First-principles data

1. Sr3SSe2 (space group P-3m1), at 1 GPa: BEEF-vdW volume 29.9 A^3/atom
2. SrCaNI (space group No. 164), -1% (0001) biaxial strain: r2SCAN meta-GGA volume 24.5 A^3/atom
3. A15 Nb$_3$Pt (space group No. 223): rSCAN volume 17.2 A^3/atom; vs experimental value: volume 17.16 Å³/atom (diffraction)
4. Au2H2SeS (space group Cm): HSE06+D3(BJ) volume 18.5 A^3/atom
5. intermetallic TiIn (space group No. 123): HSE06 hybrid DFT volume 18.9 A^3/atom
6. intermetallic PdAgZn$_2$ (space group No. 225): GGA-PBEsol volume 14.4 A^3/atom
7. bismuth titanium oxide BiTiO$_3$ (space group No. 167): GGA-PBEsol volume 11.9 A^3/atom
8. hafnium bismuth nitride Hf$_2$BiN (space group No. 194): optB88-vdW volume 18.0 A^3/atom
9. intermetallic NbPtAl (space group No. 216): PET-MAD-S 1.6 (machine-learned potential) volume 18.5 A^3/atom
10. silver copper aluminum telluride AgCuAl$_2$Te$_4$ (space group No. 121): PBEsol+D3(BJ) volume 27.3 A^3/atom
11. rubidium zirconium iodide Rb$_2$ZrI$_6$ (space group No. 225): HSE06 hybrid DFT volume 45.2 A^3/atom
12. lead mercury sulfide Pb$_2$HgS$_3$ (space group No. 63): GGA-PBEsol volume 24.1 A^3/atom